Computed values

Compound & Symmetry & System & observed & Method & Remark & Result \\
\hline
PtCu6 & R-3m & (10-11) surface, 6.9 Å thick & - & r²SCAN+D3(BJ) & - & electronic DOS in a window of about ±0.2 eV centered on the Fermi energy 0.299 states/eV per atom \\
Ca2Rh3CuSb4 & C222 & point defect Cd_{Ca}, 1 out of 6 & - & r2SCAN & - & electronic DOS in a window of about ±0.4 eV centered on the Fermi energy 0.504 states/eV per atom \\
Mg2Rh6C & Fm-3m & - & - & vdW-DF2 & doubtful: it includes the strain energy of another functional's geometry & formation energy per atom -0.24 eV atom⁻¹ \\
ZrRh8Sb2 & Immm & - & - & HSE06 & - & computed bandgap 0.00 eV \\
orthorhombic MnAl6 & - & point defect Au_{Mn}, 1 out of 4 & - & PBEsol & - & electronic DOS in a window of about ±0.4 eV centered on the Fermi energy 0.344 states/eV per atom \\
BaCrSn2F8 & P-1 & point defect In_{Sn}, 1 out of 6 & - & r²SCAN+rVV10 & - & total spin moment per cell 11 Bohr magnetons; largest local magnetic moment (spin contribution) 3.125 Bohr magnetons \\
VS2 & Cmce & ultrathin sheet, 1 ML & - & rev-vdW-DF2+SOC & - & net spin moment 0.29 μ_B/atom \\
HfZrSe2Te2 & P3m1 & neutral Hf vacancy (next to 6 Te), 48-atom cell, from the pure elements & - & rev-vdW-DF2 & doubtful: it includes the strain energy of another functional's geometry & E_form 4.27 eV \\
NbMoO4 & I-4m2 & neutral point defect Va_{Nb}, supercell of 30 atoms & - & HSE06 & doubtful: the run may have ended in a false, metastable or unconverged electronic or spin state & electronic DOS in a window of about ±0.4 eV centered on the Fermi energy 0.295 states/eV per atom \\
DyCuAs2 & P4/nmm & - & volume = 18.57 Å³/atom (295 K, diffraction) & PBEsol & - & volume 18.1 A^3/atom \\
ScOBr & Pmmn & ultrathin sheet, thickness of 3 layers & - & r²SCAN+D3(BJ) & - & average distance from each atom to its closest neighbor 2.266 Å \\
Ta3NbW2C3 & P3m1 & neutral point defect Ta_{i}, supercell of 36 atoms & - & MS-PBEl & - & electronic DOS in a window of about ±0.4 eV centered on the Fermi energy 0.369 states/eV per atom \\
TiTaAlC & P-6m2 & neutral Ne interstitial, 32-atom cell & - & r2SCAN & - & electronic DOS in a window of about ±0.4 eV centered on the Fermi energy 0.307 states/eV per atom \\
CoPd2 & Immm & (001) surface, 12.1 Å film & - & PBEsol+SOC & - & surface energy per unit area 2.09 J m⁻² \\
Y3Ag2Si4 & C2/m & - & - & r2SCAN & - & electronic DOS in a window of about ±0.2 eV centered on the Fermi energy 0.317 states/eV per atom \\
SnSi3C2Ge2 & P3m1 & (11-20) surface, 7.2 Å thick & - & r2SCAN & - & surface energy per unit area 0.88 J m⁻² \\